First-principles data

Q: What does PBE+D3(BJ) give for In2Ga2SSe3 [P3m1]?
A: The formation energy is -0.52 eV/atom.

Q: What does PBEsol give for the titanium mononitride(0 0 1) surface (8.4-Å-thick slab)?
A: The surface energy is 1.57 J/m2.

Task: estimate the PBE+D3(BJ) result for indium(II) telluride [P6_3/mmc].
Answer: theoretical band gap 0.26 eV
In experiments on InTe (P63/mmc), the band gap is 1.8 eV (film, 2 layers, scanning tunnelling spectroscopy).

Task: estimate the PBE+D3(BJ) result for a two-dimensional crystal of GaInS2 [P6_3mc] (2 ML) (remark: doubtful).
Answer: ionization potential 6.35 eV